Cd₄Zn₂Se₅Te (space group P3m1, no. 156) by PBE0 → calculated band gap 1.4 eV
S (space group I4/mmm), at 2 GPa by HSE06+D3(BJ) (remark: without LO-TO splitting) → highest zone-center phonon frequency 784 cm⁻¹ [experiment: S (Fddd) at ambient pressure: highest zone-centre phonon = 476.8 cm⁻¹ (vibrational spectroscopy below 20 K)]
KAuCdS₂ (space group P2/c, no. 13) by PBEsol → mean electron effective mass 0.41 electron masses
BaSc₄Ga₅ (space group P4/mmm, no. 123) by PBEsol → volume 20 Å³ per atom
SnGe₂C₄Si (space group I4̄2m, no. 121) by r²SCAN → volume 12 Å³ per atom
Co₂AgSi₄ (space group R3̄m, no. 166) by PBEsol → bulk modulus 138 GPa
Mg2Ti3O8 (space group C2/m) by SevenNet-l3i5 (machine-learned potential) → bulk modulus 139 GPa
BiGaSO₆ (space group P312, no. 149) by SCAN+rVV10 → calculated smallest direct gap 2.742 eV
Cs₂SnCl₅Br (space group I4mm, no. 107), lattice parameters set to Cs₂GeCl₅Br values by r²SCAN → mean distance to the nearest neighbour 2.741 Å, mean distance from the Sn site to its 6 nearest neighbours 2.480 Å
IrFe8 (space group I4/mmm) by r²SCAN (remark: doubtful: it relaxed to a cell whose proportions differ from the given one's by over 8%) → density of states within about 0.2 eV of the Fermi level 0.680 states/eV per atom, spin polarisation near the Fermi level -55.35 %, largest spin moment on one atom 2.944 μB
MgCd₃Ga₅ (space group Fmm2, no. 42), under +1.2% shear between [100] and [001] by HSEsol → density of states within about 0.2 eV of the Fermi level 0.321 states/eV per atom
LuPdAl (space group Pnma), +3% uniaxial strain along [001] by r²SCAN → density of states within about 0.4 eV of the Fermi level 0.434 states/eV per atom, energy relative to the unstrained cell 3.988 meV/atom, uniaxial stress, positive in tension 2.347 GPa
Hf2ZrSnS8 (space group C2/m) by HSE06+D3(BJ) → calculated band gap 1.1 eV
Au7Co (space group Fm-3m) by LDA (VWN) (remark: not the ground state) → net magnetic moment 0.2 μB per atom
elpasolite Cs₂KGaF₆ by PET-OMat-S (machine-learned potential) → longitudinal speed of sound in a polycrystal 3.562 km/s, transverse speed of sound in a polycrystal 1.968 km/s, elastic Debye temperature 243.9 K
MgZnSn (space group P63/mmc) by PET-OMat-S (machine-learned potential) → lowest optical phonon at the zone centre (negative if imaginary) 39.37 cm⁻¹
nitrogen (space group Immm, no. 71), pressurized to 6 GPa by MS0 (remark: doubtful) → hole mass (harmonic mean over directions) 3.034 m_e
ZrTiGe₂O₈ (space group I4̄, no. 82) by HSE06 (remark: doubtful) → hole mass (harmonic mean over directions) 1.232 m_e
rock-salt GaTe (space group Fm-3m) by PBEsol → volume 24 Å³ per atom [experiment: GaTe (C2/m): volume = 29.94 Å³/atom (diffraction)]
zeta′-Au₅Sn by mBEEF (remark: doubtful: the k-mesh, or the interpolation on it, may be too coarse) → density of states within about 0.2 eV of the Fermi level 0.269 states/eV per atom
TaNi (space group Pm3̄m, no. 221) by PET-OMat-S (machine-learned potential) → volume 14 Å³ per atom
MnFe₅Ga₄ (space group P4/mmm, no. 123) by HSE06 (remark: doubtful: it includes the strain energy of another functional's geometry) → formation energy 0.4 eV per atom
La₄ZnCd₂HgSi₄ (space group C2, no. 5), pressurized to 4.5 GPa by r²SCAN → density of states within about 0.4 eV of the Fermi level 0.545 states/eV per atom
LiSmAu₂P₂ (space group P3̄m1, no. 164) by BEEF-vdW → net magnetic moment 0.9 μB per atom
CaZnSeTe (space group R3m, no. 160) by PBEsol → density 4.224 g/cm³, mean distance to the nearest neighbour 2.650 Å, lattice constant a 4.278 Å, lattice constant c 23.22 Å, mean distance from the Ca site to its 4 nearest neighbours 2.907 Å
VFeCoPt (space group Pmmm, no. 47) by r²SCAN (remark: doubtful) → lowest optical phonon at the zone centre (negative if imaginary) 130.6 cm⁻¹
magnesium metavanadate (space group C2/m, no. 12) by PBEsol (remark: doubtful: this method may have relaxed the cell to another structure than the given one) → volume 13 Å³ per atom [experiment: volume = 11.28 Å³/atom (diffraction)]
LaTaP₂ (space group R3̄m, no. 166) by AM05 → elastic constant C13 97.30 GPa, elastic constant C33 200.4 GPa, elastic constant C44 110.2 GPa, Poisson's ratio (Hill average) 0.270, longitudinal speed of sound in a polycrystal 5.235 km/s, transverse speed of sound in a polycrystal 2.939 km/s
CuCo₃Al₂ (space group P4/mmm, no. 123) by MACE-MPA-0 (machine-learned potential) → shear modulus (Hill average) 93.59 GPa, Young's modulus (Hill average) 239.7 GPa, elastic constant C11 261.9 GPa, elastic constant C12 140.0 GPa, elastic constant C13 148.8 GPa, elastic constant C33 239.4 GPa
Mn₂Co₃Pt₄Ni₃ (space group P2/m, no. 10), +4.5% equibiaxial strain in (001) by MACE-MPA-0 (machine-learned potential) → volume 13 Å³ per atom
Nb2MoO8 (space group Cmm2), at 2.5 GPa by MS-PBEl → mean electron effective mass 1.48 electron masses
γ-manganese sulfide, pressurized to 1.5 GPa by PBEsol (remark: not the ground state) → lattice constant a 3.893 Å, lattice constant c 6.277 Å, density 3.507 g/cm³, mean distance to the nearest neighbour 2.372 Å, shortest distance from Mn to its first shell of neighbours 2.372 Å, longest distance from Mn to its first shell of neighbours 2.380 Å [experiment: MnS (wurtzite, P63mc) at ambient pressure: a = 3.985, c = 6.45 Å (298 K), density = 3.248 g/cm³]